Computed values

At the PBEsol level, Pb5SnSi2 [Amm2] (remark: without LO-TO splitting) shows a highest Γ-point phonon frequency of 283 cm⁻¹. At the HSE06 level, TiAg2Cs2S4 [C222] (remark: without LO-TO splitting) shows a highest Γ-point phonon frequency of 418 cm⁻¹. According to PBEsol, SnBaAs [P21/m] (remark: doubtful: it relaxed to a cell whose proportions differ from the given one's by over 8%; without LO-TO splitting) has a highest Γ-point phonon frequency of 185 cm⁻¹. At the r2SCAN level, GaAlAu2S4 [I-4] (remark: without LO-TO splitting) shows a highest Γ-point phonon frequency of 427 cm⁻¹. According to PBEsol, SnLiP [P63mc] (remark: without LO-TO splitting) has a highest Γ-point phonon frequency of 302 cm⁻¹. According to PET-MAD-S 1.6+D3(BJ) (machine-learned potential), ZnGa2GeO6 [P-3m1] (remark: without LO-TO splitting) has a highest Γ-point phonon frequency of 792 cm⁻¹. According to PBEsol, Bi2Te2O7 [C2/m] (+2% strain applied along the [100] axis) (remark: without LO-TO splitting) has a highest Γ-point phonon frequency of 674 cm⁻¹. At the HISS level, Li2K2SeTe [P4mm] (-1.2% strain applied along the [110] axis) (remark: without LO-TO splitting) shows a highest Γ-point phonon frequency of 357 cm⁻¹. At the HSE06 level, AlRhW [P3112] (remark: without LO-TO splitting) shows a highest Γ-point phonon frequency of 360 cm⁻¹. According to r2SCAN, orthorhombic copper germanium selenide (under biaxial strain of +1% in the (001) plane) (remark: without LO-TO splitting) has a highest Γ-point phonon frequency of 265 cm⁻¹. At the PBEsol+D3(BJ) level, SnInSb [F-43m] (fixed InSnBi cell) (remark: doubtful; without LO-TO splitting) shows a highest Γ-point phonon frequency of 90 cm⁻¹. At the PBEsol level, PtTa3Hf2 [R-3m] (remark: without LO-TO splitting) shows a highest Γ-point phonon frequency of 250 cm⁻¹. According to MACE-MPA-0 (machine-learned potential), Li6InSn [P-6m2] (remark: without LO-TO splitting) has a highest Γ-point phonon frequency of 325 cm⁻¹. At the PBEsol level, indium vanadate-V (under biaxial strain of +1.5% in the (100) plane) (remark: without LO-TO splitting) shows a highest Γ-point phonon frequency of 797 cm⁻¹. As measured, unstrained InVO4 (Cmcm) has a highest zone-centre phonon of 918 cm⁻¹ (Raman). According to PBEsol, TlLi2AsI6 [R-3] (+1% strain applied along the [0001] axis) (remark: without LO-TO splitting) has a highest Γ-point phonon frequency of 251 cm⁻¹. At the PET-OMat-S (machine-learned potential) level, HgSb2 [I4122] (remark: without LO-TO splitting) shows a highest Γ-point phonon frequency of 156 cm⁻¹. According to PBEsol, TlLiS [P3m1] (applied [0001]–[1-100] shear of +1.12%) (remark: without LO-TO splitting) has a highest Γ-point phonon frequency of 374 cm⁻¹. According to PBEsol, ZnMg4O5 [R-3m] (under biaxial strain of +1.6% in the (0001) plane) (remark: without LO-TO splitting) has a highest Γ-point phonon frequency of 646 cm⁻¹. At the PBEsol level, VWN2 [Pmm2] (remark: without LO-TO splitting) shows a highest Γ-point phonon frequency of 653 cm⁻¹. At the r2SCAN level, Ti2Sn2Te3SSe4 [P1] (remark: without LO-TO splitting) shows a highest Γ-point phonon frequency of 404 cm⁻¹. According to PBEsol, ScZnCsF6 [P312] (remark: without LO-TO splitting) has a highest Γ-point phonon frequency of 482 cm⁻¹. According to optPBE-vdW, CuLaN [P4/nmm] (remark: without LO-TO splitting) has a highest Γ-point phonon frequency of 422 cm⁻¹. According to PBEsol, NiSbTe [Pmn21] (remark: without LO-TO splitting) has a highest Γ-point phonon frequency of 224 cm⁻¹. According to HSE06+D3, beryllium sulfide [P-3m1] (-3% biaxial strain in (0001), no Poisson relaxation) (remark: without LO-TO splitting) has a highest Γ-point phonon frequency of 671 cm⁻¹. At the HSE06+D3(BJ) level, In2Se5S [P1] (+2% strain applied along the [001] axis) (remark: without LO-TO splitting) shows a highest Γ-point phonon frequency of 308 cm⁻¹. At the PET-OMat-S (machine-learned potential) level, IrTi2 [I4/mmm] (remark: without LO-TO splitting) shows a highest Γ-point phonon frequency of 352 cm⁻¹. According to PBEsol, macedonite (PTO) (applied [001]–[100] shear of +1.5%) (remark: without LO-TO splitting) has a highest Γ-point phonon frequency of 677 cm⁻¹. Measurements on unstrained PbTiO3 (tetragonal perovskite, P4mm) find a highest zone-centre phonon of 626.8 cm⁻¹ (ceramic, 300 K, unpolarised Raman). According to r2SCAN, CaK2H3F [Immm] (under biaxial strain of -1% in the (001) plane) (remark: without LO-TO splitting) has a highest Γ-point phonon frequency of 1334 cm⁻¹. According to r2SCAN, TiTaCu [P4/nmm] (at 6 GPa) (remark: without LO-TO splitting) has a highest Γ-point phonon frequency of 274 cm⁻¹. At the PBEsol level, Ag2CuAu3 [C2/m] (+3% strain applied along the [010] axis) (remark: without LO-TO splitting) shows a highest Γ-point phonon frequency of 180 cm⁻¹. At the PET-OMat-S (machine-learned potential) level, NiCrLa2O6 [R-3] (remark: without LO-TO splitting) shows a highest Γ-point phonon frequency of 674 cm⁻¹. According to PBEsol, Ga2ZnZr [P4/mmm] (remark: without LO-TO splitting) has a highest Γ-point phonon frequency of 243 cm⁻¹.